Calculated properties

According to vdW-DF-cx, face-centered cubic platinum has an effective isotropic shear modulus μ of 60.9 GPa, an orientation-averaged Young's modulus of 170 GPa, an isotropic transverse contraction ratio of 0.399, an elastic stiffness constant C11 of 346 GPa, an elastic stiffness constant C12 of 250 GPa and an elastic stiffness constant C13 of 250 GPa. As measured, it has a shear modulus of 60.9 GPa (fcc, 298 K, annealed), a Young's modulus of 167 GPa (293 K), a Poisson's ratio of 0.39, a C11 of 346.7 GPa (fcc, 298 K) and a C12 of 250.7 GPa (cubic, single crystal).
At the AM05 level, Be3Al2Si6O18 in P6/mcc shows an elastic stiffness constant C33 of 270 GPa, an elastic stiffness constant C44 of 60.6 GPa and an elastic stiffness constant C66 of 82.9 GPa. In the lab, it shows a C33 of 265 GPa (beryl, single crystal, 298 K, sea green beryl), a C44 of 65.8 GPa (beryl, single crystal, 298 K) and a C66 of 86.6 GPa (beryl, single crystal, bending and twisting rods).
According to r²SCAN, Cs2AgSbCl6 double perovskite in Fm-3m has an a-axis lattice constant of 10.710 Å. Measurements on Cs2AgSbCl6 (Fm-3m) find a = 10.701 Å (powder X-ray diffraction).
According to vdW-DF-cx, tetragonal FeTe in P4/nmm has a net magnetization of 1.03 μB per atom.
At the vdW-DF2 level, CsCl-type CdTm shows a bulk modulus B of 53 GPa.
At the r2SCANh level, antifluorite diberyllium carbide shows an effective isotropic shear modulus μ of 248 GPa, an orientation-averaged Young's modulus of 534 GPa, an isotropic transverse contraction ratio of 0.0768, an elastic stiffness constant C11 of 616 GPa, an elastic stiffness constant C12 of 7.0 GPa and an elastic stiffness constant C13 of 7.0 GPa. Experimentally, it has a Young's modulus of 314.4 GPa (CaF2 type) and a Poisson's ratio of 0.1 (ceramic, 298 K, hot pressed, 92% dense, 90-96% pure).
According to MS2, marcasite-type ruthenium diarsenide has an a-axis lattice constant of 5.410 Å, a b of 6.179 Å and a c-axis lattice parameter of 2.956 Å. When RuAs2 (Pnnm) is measured, a = 5.428, b = 6.183, c = 2.969 Å (diffraction, on the paper's own axes).
At the r2SCAN0 level, TaMn2 in P63/mmc shows a heat of formation of 0.17 eV/atom. As measured, TaMn2 (P63/mmc) has a formation enthalpy of -43.51 kJ/mol (C14 Laves, MgZn2-type, high-temperature direct synthesis calorimetry).